ZnAl2O4 spinel, -2.25% uniaxial strain along [111], other dimensions held / r²SCAN / low-frequency dielectric constant 8.2; vs lab value: unstrained ZnAl2O4 (Fd-3m): static permittivity = 8.5 (microwave dielectric measurement)
C in Fd-3m, +3.38% shear strain between [001] and [110] / PBEsol / low-frequency dielectric constant 5.9; vs lab value: unstrained C (diamond, Fd-3m): static permittivity = 5.68 (at 1 GHz)
SrAl2O4 in Pnma / PBEsol / low-frequency dielectric constant 12.6
Ge4S2SeTe in Cm / r²SCAN (remark: doubtful: it relaxed to a cell whose proportions differ from the given one's by over 8%) / low-frequency dielectric constant 32.6
Be4SO3 in Amm2, -1% biaxial strain in the (001) plane / PBEsol / low-frequency dielectric constant 9.0
Na7NbO6 in R3 / r²SCAN+D3(BJ)-ATM / low-frequency dielectric constant 11.9
In2LuAlSe2S4 in P1 / r²SCAN / low-frequency dielectric constant 19.1
Si3GeO8 in P1 / r²SCAN / low-frequency dielectric constant 4.0
SrCa2SSe2 in Immm, -3.6% biaxial strain in the (001) plane, other dimensions held / PBEsol / low-frequency dielectric constant 11.1
famatinite-type InGa3N4 / r²SCAN / low-frequency dielectric constant 10.9
RbClF6 in R-3m / r²SCAN (remark: doubtful: two programs disagree under PBEsol) / low-frequency dielectric constant 9.0
KO in P6_3/mmc / LDA / low-frequency dielectric constant 8.7
ScSbF6 in C2/m, on the lattice of InSbF6 / PBEsol / low-frequency dielectric constant 15.4
CaGa2O4 in Fd-3m / PBEsol / low-frequency dielectric constant 11.7; vs lab value: CaGa2O4 (phase not stated): static permittivity = 10.6 (ceramic, microwave frequency, sintered at 1275 C)
15R-ZnS in R3m, -3% uniaxial strain along [1-100] / r²SCAN / low-frequency dielectric constant 8.3; vs lab value: unstrained ZnS (F-43m): static permittivity = 8.9 (300 K, oscillator fit to infrared reflectivity)
Tl2ZrF6 in P-3m1, at 5 GPa / PBEsol / low-frequency dielectric constant 18.0
Be2PN3 in Cmc2_1, +0.75% uniaxial strain along [001] / PBEsol / low-frequency dielectric constant 9.0
Sc4In3N7 in Immm / PBEsol / low-frequency dielectric constant 42.9
BiVO4 in C2 / PBEsol / low-frequency dielectric constant 17.7; vs lab value: BiVO4 (C2/c): static permittivity = 68 (ceramic, microwave frequency)
RaCaSeTe in R3m / r²SCAN / low-frequency dielectric constant 12.2
CaMg2P2O8 in P-3 / PBEsol / low-frequency dielectric constant 7.6
BaCaZnTe3 in Cmcm, +6.75% shear strain between [001] and [100] / r²SCAN / low-frequency dielectric constant 13.9
10H-SiC in P3m1, +0.5% uniaxial strain along [0001] / r²SCAN / low-frequency dielectric constant 10.0; vs lab value: unstrained SiC (4H, P63mc): static permittivity = 10.1
Sr3CaPb2Sn2O12 in P1 / r²SCAN / low-frequency dielectric constant 18.6